Simulation summary

| Compound | Space group | Case | Theory | Remark | Calculated energy gap [eV] | expt. |
|---|---|---|---|---|---|---|
| germanium monophosphide | C2/m | - | PBE+D3(BJ) | - | 0.31 | band gap 0.9 eV |
| Pb2SSe(11-20) surface | R-3m | 8.5 Å film | LDA | - | 1.08 | bulk PbS0.5Se0.5 (alloy, Fm-3m): band gap 0.33 eV (300 K) |
| alpha-quartz SiO2 | P3221 | (10-10) surface, 7.1 Å film | HSE06 | doubtful: the cell's symmetry or starting geometry may have kept it from a lower structure | 3.78 | bulk SiO2 (quartz, P3121): band gap 9.0 eV (approximate) |
| CdZnO2 | P3m1 | (11-20) surface, 6.9 Å film | PBE+D3(BJ) | - | 0.93 | - |
| GaAl2P3 | P3m1 | - | PBE | - | 1.57 | - |
| In4Ga4As3P5 | Amm2 | - | PBE0+D3(BJ) | - | 2.00 | - |
| TiBrCl | P4/nmm | (100) surface, 9.2 Å film | PBEsol | doubtful: the cells may differ in a second way, such as a distortion that only some of them made, so their differences needn't come from the stated change | 0.18 | - |
| anti-CdI2-type disilver monofluoride(10-10) surface | - | 12.7 Å film | r2SCAN+D3(BJ) | - | 0.00 | bulk Ag2F (hexagonal, P-3m1): band gap 0 eV (a metal, no gap) |